Simulation summary

Q: What does MS0 give for LaCuSb₂O₇Cl (space group No. 123) (3 GPa)?
A: The calculated band-gap energy is 0.0 eV.

Q: What does r2SCAN meta-GGA give for MgHg5S2Te4 (space group P3m1) (+2.4% biaxial strain in the (0001) plane)?
A: The mean atomic volume is 33 Å^3/atom.

Task: estimate the HSE06 hybrid DFT result for YCoGe (space group No. 194) (keeping the UCoGe lattice).
Answer: density of states N(E) averaged over approximately EF ± 0.2 eV 0.331 states/eV per atom, spin polarisation near the Fermi level -25.53 % and maximum site-projected spin moment 1.267 μB

Q: What does r2SCAN meta-GGA give for K₂AcBiS₄ (space group No. 10)?
A: The mean atomic volume is 29 Å^3/atom.

Q: What does DFT (PBEsol) give for ZrTi₂VC₄ (space group No. 12)?
A: The density of states N(E) averaged over approximately EF ± 0.2 eV is 0.284 states/eV per atom.

Task: estimate the r2SCAN meta-GGA result for Fe4SnC2Se (space group P-6m2).
Answer: mean atomic volume 12 Å^3/atom

Q: What does PET-OMat-S (machine-learned potential) give for NiRh7Pd2 (space group C2) (+0.8% biaxial strain in the (001) plane)?
A: The strain-induced change in total energy is 2.382 meV/atom and the mean in-plane stress σ∥ (positive = tensile) is 3.337 GPa.

Q: What does HSE06 hybrid DFT give for Ti₂ZrSiGe₅ (space group No. 5)?
A: The density of states N(E) averaged over approximately EF ± 0.2 eV is 0.350 states/eV per atom.

Q: What does v2-sregTM give for Hf₂VS₂Se₄ (space group No. 164) (+1.6% uniaxial strain parallel to [0001])?
A: The density of states N(E) averaged over approximately EF ± 0.2 eV is 0.230 states/eV per atom, the spin polarisation near the Fermi level is 81.22 % and the maximum site-projected spin moment is 1.265 μB.

Q: What does rev-vdW-DF2 give for Au₃CoSn₃ (space group No. 148)?
A: The net magnetic moment μ is 0.2 μB per atom.

Task: estimate the HSE06 hybrid DFT result for Pb₃Cd₂S₅ (space group No. 139).
Answer: calculated smallest valence-to-conduction band gap at the same k-point 1.212 eV

Q: What does mTASK give for ICl₃ (space group No. 2) (0.5 GPa)?
A: The calculated band-gap energy is 2.8 eV.

Q: What does DFT (PBEsol) give for BaSrTi2Sn4O12 (space group I4mm) (+2% biaxial strain in the (001) plane, other dimensions held)?
A: The ⟨dNN⟩ is 2.107 angstrom, the min. Ba–1NN distance is 2.714 angstrom and the maximum distance from Ba to its first-shell neighbors is 3.002 angstrom.

Q: What does TASK give for K2NiF4-type Ca₂GeO₄ (biaxial ε∥ = +1.5%, (001) plane)?
A: The directional harmonic mean hole mass ⟨1/mh*⟩⁻¹ is 1.366 m_e.

Task: estimate the rev-vdW-DF2 result for MgGe₂I₆ (space group No. 12) (remark: doubtful).
Answer: directional harmonic mean hole mass ⟨1/mh*⟩⁻¹ 0.935 m_e

Task: estimate the r2SCAN meta-GGA result for HfRh (space group No. 123) (keeping the TiRh lattice).
Answer: single-crystal elastic constant C13 323.7 GPa, single-crystal elastic constant C33 419.3 GPa, single-crystal elastic constant C44 90.19 GPa, Voigt-Reuss-Hill Poisson ratio ν_VRH 0.405, isotropic aggregate VP 5.222 km/s and aggregate shear-wave velocity VS 2.085 km/s

Task: estimate the DFT-LDA result for Cd₄Te₃S (space group No. 221).
Answer: density of states N(E) averaged over approximately EF ± 0.2 eV 0.482 states/eV per atom

Task: estimate the SevenNet-l3i5 (machine-learned potential) result for Co₂Au₂GaSb (space group No. 187).
Answer: mean atomic volume 16 Å^3/atom

Task: estimate the DFT (PBEsol) result for Ni₃Ag₆In₂ (space group No. 12).
Answer: mean atomic volume 16 Å^3/atom

Q: What does DFT-LDA give for CuRh2Te4 (space group Fd-3m)?
A: The mean atomic volume is 23 Å^3/atom.

Q: What does HSE06+D3(BJ) give for H2Zn2O3 (space group P-3m1)?
A: The calculated smallest valence-to-conduction band gap at the same k-point is 3.346 eV.

Task: estimate the SCAN+rVV10 result for 3R-InAgO₂ ([1-100]–[11-20] shear strain: +2.25%).
Answer: calculated smallest valence-to-conduction band gap at the same k-point 1.408 eV
As measured, unstrained InAgO2 (3-layer polytype, R-3m) has a smallest direct gap of 3.0 eV (powder, diffuse reflectance).

Q: What does OFR2 give for MnFe₅In₄ (space group No. 123)?
A: The density of states N(E) averaged over approximately EF ± 0.2 eV is 0.982 states/eV per atom, the spin polarisation near the Fermi level is -47.32 % and the maximum site-projected spin moment is 2.247 μB.

Q: What does r2SCAN meta-GGA give for ZrCo₃Ge₂Si₂ (space group No. 6)?
A: The density of states N(E) averaged over approximately EF ± 0.2 eV is 0.606 states/eV per atom, the Voigt–Reuss–Hill shear modulus is 48.01 GPa, the Young's modulus (Voigt–Reuss–Hill average) is 129.8 GPa, the Voigt-Reuss-Hill Poisson ratio ν_VRH is 0.352, the isotropic aggregate VP is 5.427 km/s and the aggregate shear-wave velocity VS is 2.595 km/s.

Task: estimate the revTPSS result for BaTaO₃ (space group No. 221).
Answer: mean atomic volume 14 Å^3/atom

Task: estimate the BEEF-vdW result for Hf3NiP (space group Cmcm).
Answer: formation energy from the elements -0.7 eV/atom

Task: estimate the BEEF-vdW result for ZnGaSnBi3 (space group Imm2) (on the lattice of ZnGaSnSb3).
Answer: density of states N(E) averaged over approximately EF ± 0.2 eV 0.132 states/eV per atom

Q: What does r2SCAN meta-GGA give for Zr₂Ti₂Si₃GeTe₄ (space group No. 9) (remark: doubtful: it includes the strain energy of another functional's geometry)?
A: The formation energy from the elements is -0.7 eV/atom.

Task: estimate the DFT-LDA result for Zr₄CoPt₃Ge₄ (space group No. 6).
Answer: density of states N(E) averaged over approximately EF ± 0.4 eV 0.531 states/eV per atom

Task: estimate the BLYP result for Al₈P₇As (space group No. 42).
Answer: electron effective mass m* 0.34 m_e

Q: What does r2SCAN meta-GGA give for BaLaO₆I (space group No. 149)?
A: The electron effective mass m* is 0.61 m_e.

Task: estimate the HSE06 hybrid DFT result for Pb₃Sn₂CdTe₆ (space group No. 12).
Answer: calculated smallest valence-to-conduction band gap at the same k-point 0.918 eV